Simulation summary

compound & space group & case & method & remark & heat of formation [eV atom⁻¹] & observed \\
\hline
Bi$_{2}$MnTe$_{4}$ & R-3m, No. 166 & - & vdW-DF-cx & - & -0.15 & - \\
Zn5S3SeTe & Imm2 & - & PET-MAD-S 1.6+D3(BJ) (machine-learned potential) & - & -0.88 & - \\
marcasite-type RuSb$_{2}$ & - & - & PET-OMAD-S (machine-learned potential) & - & -0.25 & formation enthalpy -50.4 kJ/mol (give or take 0.016, by direct synthesis calorimetry) \\
ordered Hf$_{0.125}$Zr$_{0.125}$Ti$_{0.75}$N & Amm2, No. 38 & - & DFT-PBEsol & doubtful: it includes the strain energy of another functional's geometry & -1.92 & - \\
Al$_{4}$N$_{5}$Y & I4/m, No. 87 & - & DFT-PBEsol & - & -1.29 & - \\
Al$_{4}$Ga$_{4}$InN$_{10}$Y & Pm, No. 6 & - & SevenNet-0 (machine-learned potential) & - & -0.59 & - \\
CaSr3 & Pm-3m & - & SevenNet-l3i5 (machine-learned potential) & - & 0.01 & - \\
ordered Al$_{0.5}$InGa$_{0.5}$O$_{3}$ & R3, No. 146 & - & DFT-PBEsol & doubtful: it includes the strain energy of another functional's geometry & -2.03 & - \\
TiAl & P-6m2 & - & DFT-PBE & doubtful: it includes the strain energy of another functional's geometry & -0.25 & TiAl (L10 (γ), P4/mmm): formation enthalpy -0.39 eV/atom (298 K) \\
Li2Sn5 & P4/mbm & - & DFT-r2SCAN & doubtful: it includes the strain energy of another functional's geometry & -0.16 & - \\
ordered Ba$_{0.5}$Sr$_{0.5}$TiO$_{3}$ & I4mm, No. 107 & - & DFT-PBEsol & doubtful: it includes the strain energy of another functional's geometry & -3.20 & - \\
Pt4GeSi3 & P21/m & - & PET-OMAD-S (machine-learned potential) & - & -0.68 & - \\
AsGeSe & Pnna, No. 52 & isolated sheet, 1-layer & PBEsol+D3(BJ) & doubtful: it includes the strain energy of another functional's geometry & 0.05 & - \\
B1 NZr & - & - & DFT (LDA) & - & -2.19 & formation enthalpy -365.3 kJ/mol, or -1.893 eV/atom (298 K, NIST-JANAF thermochemical tables) \\
orthorhombic PtSi & - & - & PW91 & - & -0.63 & formation enthalpy -0.62 eV/atom (298.15 K) \\
α-cristobalite O$_{2}$Si & P4$_{1}$2$_{1}$2, No. 92 & - & TPSS & doubtful: it includes the strain energy of another functional's geometry & -2.89 & formation enthalpy -909.5 kJ/mol (α-cristobalite, 298 K) \\
GaAl4P5 & I-4m2 & - & MACE-MPA-0 (machine-learned potential) & - & -0.59 & - \\
MoPt2-type Pt$_{2}$V & Immm, No. 71 & - & SevenNet-l3i5 (machine-learned potential) & - & -0.56 & formation enthalpy -111.6 kJ/mol (direct synthesis calorimetry at 1473 K) \\
LiSbTe$_{2}$ & P-3m1, No. 164 & - & DFT-r2SCAN & doubtful: it includes the strain energy of another functional's geometry & -0.50 & - \\
AlAsIn$_{5}$P$_{5}$ & P1, No. 1 & - & PBE+D3(BJ) & doubtful: it includes the strain energy of another functional's geometry & -0.23 & - \\
Sc2PBr2Cl & Pmmm & - & PBE+rVV10L & doubtful: it includes the strain energy of another functional's geometry & -1.47 & - \\
rhombohedral TiBi$_2$AlO$_6$ & R$\bar{3}$ & - & DFT-PBE & doubtful: it includes the strain energy of another functional's geometry & -1.97 & - \\
NiPdSn$_{2}$ & Pmn2$_{1}$, No. 31 & - & PET-OMat-S (machine-learned potential) & - & -0.33 & - \\
CrTe$_{4}$Ti & C2/m, No. 12 & isolated sheet, 1-layer & DFT (LDA) & doubtful: it includes the strain energy of another functional's geometry & -0.34 & - \\
Bi$_{2}$O$_{2}$S & I4/mmm, No. 139 & - & DFT-PBE & doubtful: it includes the strain energy of another functional's geometry & -0.93 & - \\
AlLa$_{2}$O$_{12}$Sc$_{3}$Y$_{2}$ & P-4, No. 81 & - & DFT-PBE & doubtful: it includes the strain energy of another functional's geometry & -3.35 & - \\
YZnAsO & P4/nmm & - & SevenNet-l3i5 (machine-learned potential) & - & -1.82 & - \\
HfW2TiO8 & Cmmm & - & DFT-PBEsol & - & -2.61 & - \\
ordered PtGe$_{0.5}$Si$_{0.5}$ & Pmma, No. 51 & - & DFT-PBE & - & -0.47 & - \\
LaNi2Ge2 & I4/mmm & - & DFT-PBE & doubtful: it includes the strain energy of another functional's geometry & -0.68 & - \\
ordered In$_{0.25}$Ga$_{0.375}$Al$_{0.375}$N & Pm, No. 6 & - & DFT-PBEsol & - & -0.75 & - \\
Ta2NbWO8 & Imm2 & - & DFT-PBEsol & - & -2.46 & - \\